DFT results

At the r²SCAN+D3(BJ) level, C2H6N10O2 (space group P-1) (at 6 gigapascals) shows an a of 4.678 angstrom, a unit cell dimension b of 5.488 angstrom, a lattice constant c of 6.296 angstrom, a ρ_calc of 2.268 g/cm^3, an average nearest-neighbor distance ⟨dNN⟩ of 1.203 angstrom and a shortest H–neighbor distance in the first coordination shell of 1.030 angstrom. As measured, C2H6N10O2 (P-1) has a = 4.751, b = 5.91, c = 6.702 Å (single crystal, 298 K, single-crystal X-ray diffraction, on the paper's own axes).